Computed values

ScGa3Y2N6 (C2) / DFT-PBEsol / average volume per atom 11.5 Å^3/atom
Ni4MgP2 (R-3m) / DFT-r2SCAN / average volume per atom 12.5 Å^3/atom
TiKO6I (P312) / DFT-PBEsol / average volume per atom 15.3 Å^3/atom
Li8AuCu (I4_1/a) / DFT-PBEsol / average volume per atom 15.6 Å^3/atom
FeSr2BaO5 (Immm) / DFT-PBEsol (remark: doubtful) / average volume per atom 14.1 Å^3/atom
Sn6Te4Se (C2) / DFT-r2SCAN / average volume per atom 31.2 Å^3/atom
Sb2CrS6 (C2/m) / rVV10 / average volume per atom 22.5 Å^3/atom
In2Sb2Se3Te3 (C2/m) / r²SCAN+D3(BJ) / average volume per atom 29.2 Å^3/atom
Zn3HgCdS5 (Pm) / SevenNet-l3i5 (machine-learned potential) / average volume per atom 22.7 Å^3/atom
Mn2TaTi3 (P4/mmm) / MACE-MPA-0 (machine-learned potential) / average volume per atom 14.6 Å^3/atom
HfSc3Mg2 (P4/mmm) / SOGGA / average volume per atom 22.7 Å^3/atom
Cu3Ni (I4/mmm) / DFT-r2SCAN / average volume per atom 11.1 Å^3/atom
AuPS2 (Pm) / rev-vdW-DF2 / average volume per atom 21.9 Å^3/atom
HfCa2O4 (Pbam) / DFT-r2SCAN / average volume per atom 13.1 Å^3/atom
delafossite silver indium oxide / SevenNet-l3i5 (machine-learned potential) / average volume per atom 15.5 Å^3/atom [observed: volume = 14.63 Å³/atom (diffraction)]
KFr2Cl3 (P-3m1) / DFT-r2SCAN / average volume per atom 40.2 Å^3/atom
In2Hf2O7 (C2/m) / DFT-PBEsol / average volume per atom 14.9 Å^3/atom
Mo2WTa2S10 (Cm) / r²SCAN+D3(BJ) / average volume per atom 18.3 Å^3/atom
Cu5Al (P-62m) / PET-OMAD-S (machine-learned potential) / average volume per atom 11.8 Å^3/atom
BiIn2Ti5 (Fmmm) / DFT-PBEsol / average volume per atom 18.3 Å^3/atom
Mo2WTa (Immm) / r²SCAN+SOC / average volume per atom 16.2 Å^3/atom
Ga6Ni5 (Immm) / DFT-r2SCAN / average volume per atom 12.6 Å^3/atom
AlZn4Sc5 (P4/mmm) / PET-OMat-S (machine-learned potential) / average volume per atom 19.0 Å^3/atom
MoSi2-type Au2Al (I4/mmm) / r²SCAN+SOC / average volume per atom 16.3 Å^3/atom
LaGaTeSe (Pm) / WC / average volume per atom 26.2 Å^3/atom
Al5Ir4Ti (P4/mmm) / MACE-MPA-0 (machine-learned potential) / average volume per atom 14.1 Å^3/atom
Ti2CaO5 (P-1) / DFT-r2SCAN / average volume per atom 12.4 Å^3/atom
Bi2BaO6 (Fddd) / MACE-MPA-0 (machine-learned potential) / average volume per atom 18.3 Å^3/atom
barium zincate (P3_121) / DFT-PBEsol / average volume per atom 16.5 Å^3/atom [observed: volume = 17.00 Å³/atom (diffraction)]
Sc5Sb4S (Immm) / DFT-r2SCAN / average volume per atom 24.0 Å^3/atom
AlIn5As6 (P31m) / DFT-HSE06 / average volume per atom 27.4 Å^3/atom
KICl2 (P63/mmc) / DFT (LDA) / average volume per atom 37.4 Å^3/atom [observed: KICl2 (P21/c): volume = 33.47 Å³/atom (diffraction)]